Mg₂La₂Cu₂Si₃Ge (space group C2, no. 5), constrained to the Mg₂La₂Ag₂Si₃Ge lattice / HISS / theoretical band gap 0.00 eV
Cd₂SiS₄ (space group I-42m, no. 121) / DD-r2SCANH / theoretical band gap 3.94 eV
KGeO6I (space group P312) / PBE0 / theoretical band gap 5.55 eV
YAgO (space group P4/nmm, no. 129), constrained to the LaAgO lattice / DFT-PBEsol / theoretical band gap 0.00 eV
LuScTe₂BrCl (space group Pmm2, no. 25), (001) plane strained biaxially by -1.5% / r2SCAN+rVV10 / theoretical band gap 0.68 eV
rock-salt ZnO / HSEsol / theoretical band gap 2.59 eV [measured: ZnO (phase not stated): band gap 3.4 eV (Zn-excess phosphor)]
Nb₂CuCS₂ (space group P3m1, no. 156) / rev-vdW-DF2 / theoretical band gap 0.00 eV
KHS (space group P1, no. 1) / HISS / theoretical band gap 3.00 eV
MgHfO3 (space group Cmcm) / DD-r2SCANH / theoretical band gap 6.16 eV
Au₁₀InSn (space group C2/m, no. 12) / hybrid DFT (HSE06) / theoretical band gap 0.00 eV
MgZn₂O₃ (space group I4/mmm, no. 139), (001) plane strained biaxially by +0.75% / LAK / theoretical band gap 2.38 eV [measured: MgZn2O3 (alloy, P63mc): band gap 3.99 eV (film, optical transmission)]
In₅GaAl₂O₁₂ (space group P1, no. 1), (100) in-plane biaxial strain of +3%, no out-of-plane cell relaxation / hybrid DFT (HSE06) / theoretical band gap 2.94 eV
Sc2SbAsO6 (space group R3m), +0.8% biaxial strain in the (10-10) plane / hybrid DFT (HSE06) / theoretical band gap 5.15 eV
Au₂CdGeSe₂Te₂ (space group C2, no. 5) / hybrid DFT (HSE06) / theoretical band gap 0.85 eV
Zn2GeSiSb3As (space group P1) / hybrid DFT (HSE06) / theoretical band gap 0.68 eV
BeCdGe₂Sb₄ (space group I-4, no. 82) / hybrid DFT (HSE06) / theoretical band gap 0.45 eV
WNi₆Zn (space group P4/mmm, no. 123), (001) plane strained biaxially by -1% / hybrid DFT (HSE06) / theoretical band gap 0.00 eV
B2 ScIr (space group Pm-3m) / revTPSS / theoretical band gap 0.00 eV
C15 CaAl₂ (space group Fd-3m, no. 227) / hybrid DFT (HSE06) / theoretical band gap 0.00 eV
α-Ta₂C, under +2.4% shear between [11-20] and [1-100] / WC / theoretical band gap 0.00 eV [measured: unstrained Ta2C (P-3m1): band gap 0 eV (a metal, no gap)]
TaPO₅ (space group P4/nmm, no. 129), at 10 GPa / hybrid DFT (HSE06) / theoretical band gap 5.38 eV
orthorhombic Sb2Se3 (space group Pnma), -2% uniaxial strain along [001] / r2SCAN+D3(BJ) / theoretical band gap 1.01 eV [measured: unstrained Sb2Se3 (Pnma): band gap 1.2 eV (300 K)]
GaZn₂Ge (space group R3m, no. 160) / LDA (VWN) / theoretical band gap 0.00 eV
MgBeH₂F₂ (space group C2, no. 5) / rev-vdW-DF2 / theoretical band gap 5.42 eV
Sn₂Zn₃Te₅ (space group I-4m2, no. 119) / hybrid DFT (HSE06) / theoretical band gap 0.64 eV
Ag₂CuAl (space group P2/m, no. 10) / hybrid DFT (HSE06) / theoretical band gap 0.00 eV
Hf₂TiN₂ (space group R3m, no. 160) / hybrid DFT (HSE06) / theoretical band gap 0.00 eV
B3N2P (space group I-4m2) / GFN1-xTB (tight binding) / theoretical band gap 3.24 eV
Ta₃Cr₂ (space group I4/mmm, no. 139) / HSEsol / theoretical band gap 0.00 eV
Mg₆SSe₂Te₃ (space group Pm, no. 6), (100) plane strained biaxially by +1.2% / PBE0 / theoretical band gap 3.48 eV
La₂Tl₂SSe₃ (space group P3m1, no. 156) / rMGGAC / theoretical band gap 2.08 eV
NbPd (space group Pmma, no. 51), constrained to the VPd lattice / rMS-RPBEl / theoretical band gap 0.00 eV